MnNi2 intermetallic [Cm] by DFT (r2SCAN) → cell volume per atom 11.4 A^3/atom
C6H16O14 [P-1], at 4 GPa by MACE-MPA-0+D3(BJ) (machine-learned potential) → cell volume per atom 7.1 A^3/atom [experiment: C6H16O14 (P-1) at ambient pressure: volume 7.50 Å³/atom (295 K, diffraction)]
NiInSn intermetallic [P4mm], at 4 GPa by DFT (r2SCAN) (remark: doubtful) → near-Fermi-level density of states (DOS, window half-width ≈ 0.2 eV) 0.337 states/eV per atom
monoclinic Ba2BiTaO6 by HSE06@PBE → calculated energy gap 3.54 eV [experiment: Ba2BiTaO6 (R-3): band gap 3.2 eV (film, 40 nm, optical absorption)]
ScNiGa intermetallic [P-62m] by SevenNet-l3i5 (machine-learned potential) → elastic constant C44 34.35 GPa, ν_VRH 0.414, speed of sound (longitudinal, polycrystalline) 4.628 km/s, transverse sound velocity vt of the polycrystalline aggregate 1.773 km/s, Debye temperature (elastic) 238.6 K
Cu2SiSe3 [Cc] by DFT (PBEsol) (remark: doubtful: it relaxed to a cell whose proportions differ from the given one's by over 8%) → strong optical absorption onset E_onset at 10 μm⁻¹ 1.229 eV, reflectance at 589 nm 34.50 %, refractive index at 589 nm 3.521, optical constant k at λ = 589 nm 1.030, refractive index at 193 nm 2.091, optical constant k at λ = 193 nm 2.115
SrNiIn [Pnma] by vdW-DF-cx → cell volume per atom 22.2 A^3/atom
Ti2ZrSe4Te2 [P-3m1] by DFT (LDA) → calculated energy gap 0.00 eV
In4B2N3As3 [P3m1] by DFT (r2SCAN) → cell volume per atom 17.3 A^3/atom
ZrFeRhTl [F-43m] by MACE-MPA-0 (machine-learned potential) → lowest optical phonon frequency at Γ (imaginary shown as negative) 144.9 1/cm
CsMg2Cu2As3 [Pmmm], at 1 GPa by DFT (r2SCAN) → lattice parameter a 3.917 angstrom, b-axis length 4.327 angstrom, length of lattice vector c 10.79 angstrom, volumetric mass density 4.846 g/cm^3, average distance from each atom to its closest neighbor 2.671 angstrom, shortest Mg–X distance (X in the first shell) 2.548 angstrom
Sc2Au2In3 [C2/m] by DFT (LDA) (remark: doubtful: it includes the strain energy of another functional's geometry) → E_f -0.52 eV atom⁻¹
PbCdSn2Se4 (lead cadmium tin selenide) [P2/m] by DFT (r2SCAN) → lattice parameter a 7.308 angstrom, b-axis length 4.235 angstrom, length of lattice vector c 7.349 angstrom, volumetric mass density 6.763 g/cm^3, average distance from each atom to its closest neighbor 2.961 angstrom
Mg2C3 (magnesium carbide) [Pnnm], at 3 GPa by DFT (PBEsol) → cell volume per atom 12.1 A^3/atom
CsNa2Bi intermetallic [Fm-3m] by PBEsol+D3 → lowest optical phonon frequency at Γ (imaginary shown as negative) 53.65 1/cm
C12H24N2S2 [P-1], at 4.5 GPa by rVV10 → cell volume per atom 7.2 A^3/atom